Within SCAN, a sheet of AlP is found to have a theoretical band gap of 2.78 eV. PbSi5C6(10-10) in P31m (4.8 Å thick) was studied in HSE06@PBE, where its theoretical band gap equals 0.84 eV. Within HSE06@PBE, a sheet of Cd3HgCl5Br3 in Cm (1 layer) is found to have a theoretical band gap of 3.88 eV. PdPtTe4(001) in P2_1/c (6.6 Å thick) was studied in GGA-PBE, where its theoretical band gap equals 0.26 eV. Within HSE06@PBE, caesium chloride(110) in Pm-3m (8.4 Å thick) is found to have a theoretical band gap of 5.63 eV. Experiment gives bulk CsCl (Pm-3m) a band gap of 8.3 eV. Within HSE06, In6SbAs4P in Cm is found to have a theoretical band gap of 0.46 eV. AlGa2As3(11-20) in P3m1 (6.0 Å thick) was studied in r²SCAN+D3(BJ), where its theoretical band gap equals 0.48 eV. The (11-20) surface of LaLuO3 in P3m1 (3.8 Å film) was studied in GGA-PBE, where its theoretical band gap equals 2.92 eV. When bulk LaLuO3 (perovskite, Pnma) is measured, the optical gap is 5.6 eV. Within LDA, a sheet of PbZnSeTe in R3m (1 layer) is found to have a theoretical band gap of 1.16 eV. ordered Sn0.5Si0.5O2 in Pmn2_1 was studied in GW (G0W0 from PBE), where its theoretical band gap equals 3.99 eV. Cu2Co(100) in I4/mmm (4.9 Å thick) was studied in r²SCAN, where its theoretical band gap equals 0.00 eV. Within HSE06@PBE, rutile-type silicon(IV) oxide(100) (12.7 Å thick) is found to have a theoretical band gap of 6.52 eV. Experimentally, bulk SiO2 (P42/mnm) has an optical gap of 8.75 eV (single crystal, 290 K, optical absorption threshold). Within HSE06@PBE, the (110) surface of HfZrO4 in I41/a (3.6 Å film) is found to have a theoretical band gap of 5.57 eV. Within GGA-PBE, a sheet of ordered W0.5Mo0.5STe is found to have a theoretical band gap of 1.09 eV. The (11-20) surface of CoAgCu2 in P-6m2 (3.9 Å film) was studied in r²SCAN, where its theoretical band gap equals 0.00 eV. A sheet of WMoS4 in Cm (2 layers) was studied in GLLB-SC, where its theoretical band gap equals 1.78 eV. In experiments on WMoS4 (alloy, P63/mmc), the optical gap is 1.87 eV (1 layer, reflectance contrast at room temperature). Within HSE06@PBE, ordered Ga0.75Al0.25As(010) in Cm (6.1 Å thick) is found to have a theoretical band gap of 0.92 eV. In experiments on Ga0.75Al0.25As (alloy, F-43m), the band gap is 1.81 eV (film, 300 K, direct, reflectivity). Within GGA-PBE, NiPdSeTe(11-20) in P3m1 (5.9 Å thick) is found to have a theoretical band gap of 0.00 eV. Within HSE06@PBE, α-cadmium(II) sulfate(100) (13.0 Å thick) is found to have a theoretical band gap of 4.90 eV. Within GGA-PBEsol, the (11-20) surface of TaNb3Mo2 in P-3m1 (9.1 Å film) is found to have a theoretical band gap of 0.00 eV. H4SnN2F2 in C2/m was studied in LDA, where its theoretical band gap equals 3.10 eV. Within PBE0@PBE, a sheet of ordered Hf0.5Zr0.5SSe in P2/m (2-layer stack) is found to have a theoretical band gap of 1.99 eV. A sheet of 1T-niobium(IV) selenide in P-3m1 (thickness 1 layer) was studied in PBE+D3(BJ), where its theoretical band gap equals 0.00 eV. Measurements on bulk NbSe2 (P63/mmc) find a band gap of 0 eV (a metal, no gap). A (001) slab of galena (lead sulphide) (5.9 Å thick) was studied in HSE06@PBE, where its theoretical band gap equals 2.11 eV. In experiments on bulk PbS (Fm-3m), the band gap is 0.42 eV (300 K).